Computed values

MgPb3SnS5 [R3m] by r2SCAN+SOC => mean atomic volume 24.3 Å³/atom
BaMgGaSn2 [I-4m2] by r2SCAN meta-GGA => mean atomic volume 28.6 Å³/atom
Co2NiAl3 [C2/m], (001) in-plane biaxial strain of -3% by PET-OMat-S (machine-learned potential) => mean atomic volume 11.9 Å³/atom
Cr3MnAl2 [P4mm] by r2SCAN meta-GGA => mean atomic volume 12.1 Å³/atom
Sc2Ge [P63/mmc] by r2SCAN meta-GGA => mean atomic volume 19.5 Å³/atom
Y3ScO6 [R-3], +1% [11-20] uniaxial strain by DFT (PBEsol) => mean atomic volume 13.9 Å³/atom
YScAl2N4 [P2/m], (001) in-plane biaxial strain of +1.2% by r2SCAN meta-GGA => mean atomic volume 10.9 Å³/atom
ordered BaZn2Al0.5Ga0.5In [Amm2] by BEEF-vdW => mean atomic volume 25.3 Å³/atom
ordered LaCuSb0.5P0.5 [P-6m2] by PET-OMat-S (machine-learned potential) => mean atomic volume 22.5 Å³/atom
ordered Sr0.5Ca0.5AuGa [P-3m1], -0.75% [1-100] uniaxial strain by SevenNet-0 (machine-learned potential) => mean atomic volume 23.9 Å³/atom
Ba4SrN2S2 [C2/m] by SevenNet-0+D3(BJ) (machine-learned potential) => mean atomic volume 29.4 Å³/atom
LaSc3 [P-6m2] by HSE06 hybrid DFT => mean atomic volume 28.1 Å³/atom
Mg6GeO8 [Fm-3m], at 6 GPa by TPSS => mean atomic volume 9.7 Å³/atom
B2 AlRu [Pm-3m] by r2SCAN meta-GGA => mean atomic volume 13.3 Å³/atom [experiment: volume 13.39 Å³/atom (diffraction)]
TaNb3CN3 [P3m1] by SevenNet-0 (machine-learned potential) => mean atomic volume 13.7 Å³/atom
MgZn2O3 [P3m1] by r2SCAN meta-GGA => mean atomic volume 11.8 Å³/atom
Rb2AuBr3Cl [Amm2] by HISS => mean atomic volume 36.8 Å³/atom
Ti3Si4C7 [R3m], +1% biaxial strain in the (10-10) plane by r2SCAN+D3(BJ) => mean atomic volume 11.5 Å³/atom
ordered Ca2NCl0.5I0.5 [R-3m], (11-20) in-plane biaxial strain of -1.2% by GAM => mean atomic volume 21.5 Å³/atom
IBrCl2 [Cm] by HSE06+D3(BJ) => mean atomic volume 34.5 Å³/atom
ordered HfSSe0.5Te0.5 [P3m1] by r2SCAN+D3(BJ) => mean atomic volume 25.0 Å³/atom
BeSe [P4_2/mnm] by PET-MAD-S 1.6 (machine-learned potential) => mean atomic volume 18.0 Å³/atom
AgTlSe2 [R-3m], (11-20) in-plane biaxial strain of +2.4% by HSE06 hybrid DFT (remark: doubtful: the cells may differ in a second way, such as a distortion that only some of them made, so their differences needn't come from the stated change) => mean atomic volume 24.6 Å³/atom [experiment: unstrained AgTlSe2 (P-31m): volume 28.01 Å³/atom (diffraction)]
YCo3B2 [P6/mmm] by r2SCAN meta-GGA => mean atomic volume 10.7 Å³/atom [experiment: volume 11.01 Å³/atom (diffraction)]
Na3H2F [Immm], at 1.5 gigapascals by DFT (PBEsol) => mean atomic volume 12.6 Å³/atom
Ti4AuAsO2 [P-6m2] by DFT-LDA => mean atomic volume 12.6 Å³/atom
monoclinic AlGaO3 [C2/m] by DFT (PBEsol) => mean atomic volume 10.1 Å³/atom
AgLiCdSiS4 [I-4] by MACE-MPA-0 (machine-learned potential) => mean atomic volume 22.0 Å³/atom
ordered BaS0.5Te0.5 [R3m] by PET-OMat-S+D3(BJ) (machine-learned potential) => mean atomic volume 37.3 Å³/atom
Ca2MgS3 [P-3m1] by vdW-DF-C09 => mean atomic volume 20.8 Å³/atom
ordered Al2S2Te0.5Se0.5 [Cm] by HSE06+D3(BJ) => mean atomic volume 21.0 Å³/atom
antifluorite Mg2Ge [Fm-3m] by HSE06 hybrid DFT => mean atomic volume 21.7 Å³/atom